First-principles data

With PET-OMAD-S (machine-learned potential), we obtain for CaSn3Se2S2 in P4/mmm (+1% isotropic strain within the (001) plane) an energy relative to the unstrained structure of 2.049 meV atom⁻¹ and an average in-plane normal stress (+ tensile, − compressive) of 1.290 GPa.
With PBEsol, we obtain for RbBiF4 in R-3m a softest optical mode frequency at q = 0 (negative if unstable) of 47.93 cm-1.
Calculations on NaYVO4 in I4mm with PBE yield a crystal density of 4.566 g/cm³, a mean distance to the closest neighbouring atom of 1.994 angstrom, a lattice constant a of 3.746 angstrom, a unit-cell parameter c of 11.76 angstrom and a mean first-shell distance ⟨R⟩ for the Y site of 2.195 angstrom.
With PET-OMAD-S (machine-learned potential), we obtain for Y2Ga2AlN5 in I-4m2 a softest optical mode frequency at q = 0 (negative if unstable) of 48.73 cm-1.
Calculations on a two-dimensional crystal of SiPH6F with LDA (remark: doubtful) yield an ionization potential of 7.27 eV.
With LDA, we obtain for PbCaVO4 in I4mm a DOS within ~0.2 eV of EF of 0.287 states/eV per atom, a spin polarization around the Fermi energy of 82.12 % and a maximum local spin moment of 0.585 Bohr magnetons.
Calculations on Cs2BaSnI6 in P4/m with PBEsol yield a crystal density of 4.303 g/cm³, a mean distance to the closest neighbouring atom of 3.311 angstrom, a lattice constant a of 8.705 angstrom, a unit-cell parameter c of 6.534 angstrom and an average Ba-site bond length (6 nearest neighbors) of 3.325 angstrom.
Calculations on TiRuIrAl in P4mm (at p = 9 GPa) with PBEsol (remark: without LO-TO splitting) yield a highest Γ-point phonon frequency of 429 cm-1.
With PET-MAD-S 1.6 (machine-learned potential), we obtain for Cd7Si in P4/mmm (ε = +1% along [001], all other strain components zero) an energy relative to the unstrained structure of 0.525 meV atom⁻¹ and an axial stress under uniaxial loading (tensile positive) of 0.793 GPa.
Calculations on Ga4Al4N3As5 in Pm with MACE-MPA-0 (machine-learned potential) yield a B0 of 73 GPa.
Calculations on CrMnO4 in Cmmm with r2SCAN yield a DOS within ~0.2 eV of EF of 0.203 states/eV per atom, a spin polarization around the Fermi energy of -99.01 % and a maximum local spin moment of 2.616 Bohr magnetons.
Calculations on Ga5P4Sb in I-4 with MACE-MPA-0 (machine-learned potential) yield a ΔEf of -0.36 eV per atom.
With HSE06@PBE, we obtain for Li2TaSbO6 in R-3 a calculated direct band gap of 5.050 eV.
Calculations on SnHfSiO6 in P2 (+2% uniaxial strain along [010], other dimensions held) with r2SCAN yield a calculated direct band gap of 3.976 eV.
With r2SCAN, we obtain for AlAs (-3% isotropic strain within the (001) plane) a volume per atom of 22.1 Å³/atom. Measurements on unstrained AlAs (F-43m) find a volume of 22.67 Å³/atom (diffraction).
Calculations on MnB2 in P6/mmm with PBE (remark: not the ground state; without LO-TO splitting) yield a highest Γ-point phonon frequency of 851 cm-1.
Calculations on LiAgIn2Se4 in I-4 with PBEsol yield a volume per atom of 26.5 Å³/atom.
Calculations on W2Se3S in Cm (+0.8% isotropic strain within the (001) plane) with GFN1-xTB (tight binding) yield an energy relative to the unstrained structure of 1.523 meV atom⁻¹ and an average in-plane normal stress (+ tensile, − compressive) of 1.645 GPa.
Calculations on HfVO4 in I-4m2 (constrained to the TiVO4 lattice) with r2SCAN yield a DOS within ~0.2 eV of EF of 0.417 states/eV per atom, a spin polarization around the Fermi energy of 99.61 % and a maximum local spin moment of 1.022 Bohr magnetons.
Calculations on InAl3Sb4 in Pmm2 (-0.75% biaxial strain in the (100) plane) with PBE yield a softest optical mode frequency at q = 0 (negative if unstable) of 44.24 cm-1.
Calculations on LaAlO3 in Imma (at 3 GPa) with PBEsol yield a longest center-to-vertex distance in the Al coordination polyhedron of 1.889 angstrom and a relative volume change of -1.466 %.
Calculations on Si7C4Ge3 in Cm with PBE yield a ΔEf of 0.20 eV per atom.
Calculations on Ge2SbInS5 in P3m1 with r2SCAN+rVV10+SOC yield a ΔEf of -0.41 eV per atom.
With PBEsol, we obtain for LuYNi2In in Amm2 (under biaxial strain of +3% in the (100) plane, other dimensions fixed) a mean distance to the closest neighbouring atom of 2.651 angstrom, a d_min(Lu–first shell) of 2.777 angstrom and a longest center-to-vertex distance in the Lu coordination polyhedron of 2.853 angstrom.